Computed values

formula, space group, case, theory, result, experimental value
Li2CoSn2, No. 141, -, GGA-PBE, cell parameter a 4.378 Å; c 19.18 Å, -
RhCo2Ni, Pmm2, -, GGA-PBE, cell parameter a 2.596 Å; b-axis lattice constant 4.120 Å; c 4.439 Å; mass density 9.774 g cm⁻³; mean NN distance 2.528 Å, -
BaNi2Si2O7, No. 63, -, PBE+U, cell parameter a 12.84 Å; b-axis lattice constant 7.280 Å; c 7.127 Å, -
Ta4Co7Cu, C2/m, -1% biaxial strain in the (100) plane, GGA-PBEsol, cell parameter a 8.168 Å; b-axis lattice constant 4.693 Å; c 8.120 Å; mass density 13.57 g cm⁻³; mean NN distance 2.470 Å; minimum distance from Cu to its nearest neighbors 2.355 Å, -
CsRbFCl, No. 123, -, GGA-PBEsol, cell parameter a 4.631 Å; c 6.188 Å; mass density 3.414 g cm⁻³; mean NN distance 3.094 Å, -
Si2CGe, No. 8, -, GGA-PBEsol, cell parameter a 11.43 Å; b-axis lattice constant 3.404 Å; c 6.210 Å; mass density 3.926 g cm⁻³; mean NN distance 2.027 Å; conventional unit-cell parameter β 99.54 °, -
GaBP2, P3m1, -2% uniaxial strain along [0001], GGA-PBE, cell parameter a 3.535 Å; c 5.839 Å; mass density 3.744 g cm⁻³; mean NN distance 2.077 Å; minimum distance from P to its nearest neighbors 1.962 Å; first-shell P bond distance (max.) 2.321 Å, -
Li2CoCl4, Cmmm, +1.6% uniaxial strain along [100], GGA-PBEsol, cell parameter a 7.269 Å; mass density 2.761 g cm⁻³; mean NN distance 2.433 Å; mean transverse strain ε_trans -0.310 %, "Li2CoCl4 (low temperature orthorhombic, Cmmm): a = 7.139, b = 10.19, c = 3.594 Å (3.5 K, neutron powder diffraction, on the paper's own axes)"